## Sc2C (P-3m1), (10-10) surface, 14.2 Å film
HSE06 results
workfunction: 2.91 eV

## B2 thorium monoselenide, (110)-oriented surface, 20.4 Å thick
HSEsol results
D(E) averaged from about 0.2 eV below to about 0.2 eV above E_F: 0.626 states/eV per atom

## CrMo3Fe16Rh4 (P-43m)
MACE-MPA-0 (machine-learned potential) results
polycrystalline shear modulus in the Voigt-Reuss-Hill approximation: 111.8 GPa
VRH Young's modulus: 284.0 GPa
frequency of the highest optical mode at Γ in the computed cell: 296.6 cm⁻¹
energy of mixing ΔE_mix (reference states: CrFe4Rh and MoFe4Rh, both in space group F-43m): 2.598 meV per atom
Poisson's ratio (Voigt–Reuss–Hill average): 0.270
longitudinal sound speed in the polycrystalline material: 6.171 km/s

## BaZn2Sb2 (P-3m1)
r2SCAN+D3(BJ)-ATM results
D(E) averaged from about 0.2 eV below to about 0.2 eV above E_F: 0.032 states/eV per atom

## HfPb5O8 (P-4b2), pair in the far arrangement
WC results
computed largest gap near E_F: 1.607 eV
computed E_LUMO − E_HOMO: 1.607 eV

## AgGaTeSe (I2_12_12_1)
AM05 results
energy of mixing ΔE_mix (reference states: AgGaTe2 and AgGaSe2, both in space group P-4m2): 6.559 meV per atom

## scheelite-type ScVO4 (I41/a), (001) surface, 13.2 Å film
r2SCAN+D3(BJ) results
computed E_g (direct): 2.776 eV
measured: bulk ScVO4 (I41/amd): optical gap = 3.49 eV (77 K, lowest band of the luminescence excitation spectrum)

## Ba2CuGa3Ge4 (P-4m2)
PET-OMAD-S (machine-learned potential) results
heat of formation: -0.39 eV/atom

## Sr2Ga3 (Fdd2), (100)-oriented surface, 7.8 Å thick
PBEsol results
workfunction: 2.62 eV

## CoCr2Te4 (C2/m)
r2SCAN results
heat of formation: -0.34 eV/atom

## BaPt2Zn4, film, in (100) orientation,, ~8 Å thick, indexed on the ordered crystal's axes
PBEsol results
length of lattice vector a: 4.065 Å
cell length b: 7.873 Å
average nearest-neighbor distance ⟨d_NN⟩: 2.593 Å
geometric thickness (center to center of the outermost atoms): 7.680 Å

## WMo2Ru3 (P-6m2), (11-20)-oriented surface, 5.5 Å thick
LDA results
workfunction: 4.70 eV

## MgHg2Se2S (P1)
optB88-vdW results
remark: doubtful: it includes the strain energy of another functional's geometry
energy of mixing ΔE_mix (reference states: MgHg2S3 and MgHg2Se3, both in space group Cm): -0.405 meV per atom

## Ca2RuAgO6 (R3), neutral silver vacancy (V_{Ag}), 40-site supercell
MS1 results
total magnetic moment per cell: 3 μ_B
maximum local spin moment: 1.370 μ_B

## Sr2SeBr2 (R-3m), sheet, 2 layers
HSE12 results
computed E_g (direct): 5.088 eV

## rock-salt ruthenium monohydride, (110)-oriented surface, 11.2 Å thick
PBEsol results
surface formation energy: 2.66 J m-2

## ordered In0.2Al0.8Sb (I-4m2), neutral native aluminum interstitial (Al_{i}), supercell size: 30 atoms, reference: pure elements
SOGGA results
remark: doubtful: it includes the strain energy of another functional's geometry
formation enthalpy: 1.78 eV

## ordered IrPt3Ge0.5Si3.5 (Pm), neutral native platinum interstitial (Pt_{i}), 32-site supercell
r2SCAN results
largest host-atom relaxation distance: 0.442 Å

## In2Ga4Te5Se (Cm)
HSE06+D3 results
computed VBM–CBM gap: 1.56 eV

## D019 MoIr3, lutetium-for-molybdenum substitution (Lu_{Mo}), site fraction 1/6
TPSS results
D(E) averaged from about 0.4 eV below to about 0.4 eV above E_F: 0.551 states/eV per atom

## CdAt2 (R-3m), freestanding sheet, 2-layer stack
r2SCAN+D3(BJ) results
electron effective mass: 0.39 m_e

## GeSi6C (Pmm2), tin-for-silicon substitution (Sn_{Si}) (site 1 of 6), site fraction 1/48
HSE06 results
D(E) averaged from about 0.4 eV below to about 0.4 eV above E_F: 0.036 states/eV per atom

## CsCl-type TiRu, silicon-for-titanium substitution (Si_{Ti}), site fraction 1/16
BEEF-vdW results
D(E) averaged from about 0.4 eV below to about 0.4 eV above E_F: 0.293 states/eV per atom

## Sc4In3N7 (Imm2), neutral hydrogen at an interstitial site (H_{i}), supercell size: 28 atoms, reference: pure elements
HSE06 results
remark: doubtful: it includes the strain energy of another functional's geometry
formation enthalpy: 1.84 eV